DFT results

Q: What does PBE give for GaAlPSb in #25 (keeping the GaAlAsSb lattice)?
A: The bulk modulus K is 44 GPa.

Q: What does MACE-MPA-0 (machine-learned potential) give for Ni5Au2 in #12?
A: The bulk modulus K is 164 GPa.

Task: estimate the PBE result for CuSnP2 in I-42d.
Answer: bulk modulus K 71 GPa

Task: estimate the PBE result for YbNi2SiGe in #107.
Answer: bulk modulus K 103 GPa

Q: What does r²SCAN give for cubic perovskite NiAgF3 in Pm-3m (remark: doubtful)?
A: The bulk modulus K is 111 GPa.

Task: estimate the MACE-MPA-0 (machine-learned potential) result for NiAs-type PtSb.
Answer: bulk modulus K 120 GPa

Task: estimate the PET-OMat-S (machine-learned potential) result for MgMnO2 in #156 (remark: not the ground state).
Answer: bulk modulus K 107 GPa

Q: What does PBE give for Sc3TlC in Pm-3m?
A: The bulk modulus K is 98 GPa.

Q: What does PBEsol give for rubidium copper trifluoride in #221 (keeping the RbFeF3 lattice)?
A: The bulk modulus K is 63 GPa.

Q: What does revPBE give for FePI in #31?
A: The bulk modulus K is 86 GPa.

Q: What does MACE-MPA-0 (machine-learned potential) give for TaTiN2 in P-6?
A: The bulk modulus K is 273 GPa.

Q: What does SevenNet-l3i5 (machine-learned potential) give for carbon in #227?
A: The bulk modulus K is 451 GPa.
As measured, C (Fd-3m) has a bulk modulus of 442 GPa (diamond).

Q: What does SevenNet-0 (machine-learned potential) give for NbMo in #221?
A: The bulk modulus K is 225 GPa.

Task: estimate the MACE-MPA-0 (machine-learned potential) result for Zr3Si3N8 in #146.
Answer: bulk modulus K 128 GPa

Task: estimate the LDA result for scacchite (manganese chloride) in #166 (remark: not the ground state).
Answer: bulk modulus K 32 GPa
In experiments on MnCl2 (R-3m), the bulk modulus is 17.8 GPa.

Task: estimate the PET-OMAD-S (machine-learned potential) result for Al4P3As in Cm.
Answer: bulk modulus K 79 GPa

Task: estimate the r²SCAN result for Y3TlP4 in Pm-3m.
Answer: bulk modulus K 84 GPa

Task: estimate the PET-OMat-S (machine-learned potential) result for Pd2Ag7Cu3Sn4 in Pm.
Answer: bulk modulus K 85 GPa

Task: estimate the PBE result for rock-salt indium nitride in #225.
Answer: bulk modulus K 156 GPa
When InN (Fm-3m) is measured, the bulk modulus is 170 GPa.

Q: What does PET-OMAD-S (machine-learned potential) give for Hg2SSe in #166?
A: The bulk modulus K is 78 GPa.

Q: What does PET-OMat-S (machine-learned potential) give for RuRhCo2 in #12?
A: The bulk modulus K is 180 GPa.

Q: What does PET-OMAD-S (machine-learned potential) give for CsLuAg8Sb4 in #12?
A: The bulk modulus K is 55 GPa.

Task: estimate the SevenNet-0 (machine-learned potential) result for Nb2SiS in #44.
Answer: bulk modulus K 116 GPa

Q: What does MACE-MPA-0 (machine-learned potential) give for LiAgCSe3 in Cc?
A: The bulk modulus K is 25 GPa.